First-principles data

Formula & Case & Method & Result & experimental value \\
\hline
delta-WN & [1-100] axis strained uniaxially by -0.8% & DFT (LDA) & lowest ω_opt(Γ) (< 0 if imaginary) 500.1 cm^-1 & - \\
B2 AgLa & - & PET-MAD-S 1.6 (machine-learned potential) & cell volume per atom 27.3 Å3/atom & volume 26.58 Å³/atom (diffraction) \\